Calculated properties

Fe₂CoNi (R3m); EAM (force field); Hill shear modulus 45.18 GPa; Hill Young's modulus EH 122.3 GPa; second-order elastic constant C11 250.1 GPa; second-order elastic constant C12 103.0 GPa; second-order elastic constant C13 69.93 GPa; second-order elastic constant C33 270.4 GPa
WMoSi₄ (C2/m), uniaxial strain ∥ [100]: +2%, transverse dimensions constant; PET-OMat-S (machine-learned potential); strain energy Es 7.364 meV atom⁻¹; uniaxial stress (+ tensile, − compressive) 8.437 GPa
KTlSnF₆ (P3m1); GGA-PBE (remark: without LO-TO splitting); top zone-centre optical mode 522 1/cm
Sr₅SnO₆, two-dimensional crystal; GGA-PBE; mh* (harmonic average over directions) 2.485 m_e; in-plane ⟨Y2D⟩ 28.69 N/m
CdZnTe2 (R3m), -3.6% biaxial strain in the (0001) plane; WC; computed minimum vertical band gap 0.452 eV
Ag2PdO2 (Immm), +3.6% biaxial strain in the (001) plane, other dimensions held; WC; computed VBM–CBM gap 0.00 eV
Co2Ni2As3P (Pmm2), at 15 GPa; GGA-PBEsol; longest Ni–X distance (X = first-shell neighbor) 2.461 angstrom; ΔV/V0 -6.937 %
LiCaAlP2 (Pmmm), -2.25% biaxial strain in the (001) plane; GGA-PBE; electronic density of states near the Fermi level (within about 0.2 eV) 0.496 states/eV per atom; ⟨σ∥⟩ (tension positive) -0.800 GPa
IrCuAl₄ (Cmmm); revPBE; electronic density of states near the Fermi level (within about 0.2 eV) 0.371 states/eV per atom
WRuN (P4/nmm), +2.4% uniaxial strain along [100]; GGA-PBEsol; electronic density of states near the Fermi level (within about 0.2 eV) 0.693 states/eV per atom; uniaxial stress (+ tensile, − compressive) 11.22 GPa
BaLa₂ZrO₆ (P2₁/c), uniaxial strain ∥ [010]: -3%; PET-OMat-S (machine-learned potential); volume 17.5 Å³/atom
Pb₃GeSn₂ (Imm2), +4.5% (010) biaxial strain; r²SCAN; computed VBM–CBM gap 0.00 eV
Au₂WS₄ (P-42m), uniaxial strain ∥ [110]: -3%; PBE+D3(BJ) (remark: without LO-TO splitting); top zone-centre optical mode 424 1/cm
Ga₃PAs₂ (P3m1); r2SCAN+D3(BJ); computed VBM–CBM gap 0.96 eV
Fe₂CoPd (P4/mmm); PW91; net magnetization 1.96 μB per atom
PbFI, two-dimensional crystal, in-plane εxx = εyy = +1.5%; GGA-PBE; mean distance to the closest neighbouring atom 2.868 angstrom; thickness between the outermost atoms 6.122 angstrom; shortest I–X distance (X in the first shell) 3.422 angstrom; longest I–X distance (X = first-shell neighbor) 3.734 angstrom
HfSSe, two-dimensional crystal; DFT-LDA; lowest optical-branch frequency at the BZ center (negative for an imaginary mode) 109.8 1/cm
InGaAlN₃ (P3m1), (11-20)-plane biaxial strain: +1.5%, cell clamped out of plane; GGA-PBE (remark: without LO-TO splitting); top zone-centre optical mode 598 1/cm
Cd3Hg2S3Se2 (R3m), -1% biaxial strain in the (0001) plane; Stillinger-Weber (force field) (remark: without LO-TO splitting); top zone-centre optical mode 372 1/cm
ZrNbW2N4 (Pmm2), -1.5% biaxial strain in the (001) plane, other dimensions held; GGA-PBE; electronic density of states near the Fermi level (within about 0.2 eV) 0.256 states/eV per atom
MnPtCuNi₅ (Pmmm); GGA-PBEsol; enthalpy of formation -0.04 eV per atom
FeB-type TiSi (Pnma), uniaxial strain ∥ [010]: +1%; PET-OMat-S (machine-learned potential); volume 15.0 Å³/atom
GeSiCSn (P3m1); GGA-PBEsol; enthalpy of formation 0.39 eV per atom
Ga2NP (P-3m1); rev-vdW-DF2; electronic density of states near the Fermi level (within about 0.2 eV) 0.337 states/eV per atom; Fermi-surface average of vF 8.800 10⁵ m/s
MgB₂H₈ (P4₂nm), -1% (100) biaxial strain; GGA-PBEsol; volume 8.3 Å³/atom
InAlN₂ (P3m1), uniaxial strain ∥ [0001]: +2%; GGA-PBE; lowest optical-branch frequency at the BZ center (negative for an imaginary mode) 143.0 1/cm
YNbO₄ (P2₁/c); PBE0@PBE; computed VBM–CBM gap 4.75 eV; vs experiment: YNbO4 (monoclinic fergusonite, C2/c): band gap = 4.55 eV (powder, UV-vis diffuse reflectance)
Mg₂AuAgZn₂ (P-6m2); GGA-PBE; enthalpy of formation -0.27 eV per atom
LaBi2AlO6 (R3); GGA-PBE (remark: doubtful); mh* (harmonic average over directions) 2.598 m_e
Co3NiSi8 (Pmmm); GGA-PBE; longest Ni–X distance (X = first-shell neighbor) 2.356 angstrom
CuAu-I-type Ga₂SbAs; DFT-LDA; enthalpy of formation -0.20 eV per atom
pseudobrookite-type MgTi₂O₅, (001)-plane biaxial strain: +3%, cell clamped out of plane; GGA-PBE; computed VBM–CBM gap 2.59 eV; vs experiment: unstrained MgTi2O5 (pseudobrookite, Cmcm): band gap = 3.4 eV